DFT results

## KMgNiO6I [P312], (0001) plane strained biaxially by +2.4%
r²SCAN results
mean electron mass: 0.68 m_e

## BiNbO4 (bismuth orthoniobate) [Cmmm]
GGA-PBEsol results
energy of formation: -2.0 eV/atom

## beta-nickel diarsenide, (001) plane strained biaxially by +1.6%
r²SCAN results
volume: 17 Å³/atom
measured: unstrained NiAs2 (Pnnm): volume 16.29 Å³/atom (diffraction)

## ordered SnS1.5Se0.5 [P3m1], (0001) plane strained biaxially by +2%, remaining dimensions unchanged
PBE+D3(BJ) results
mean distance to the nearest neighbour: 2.641 Å
shortest distance from S to its first shell of neighbours: 2.615 Å
longest distance from S to its first shell of neighbours: 2.620 Å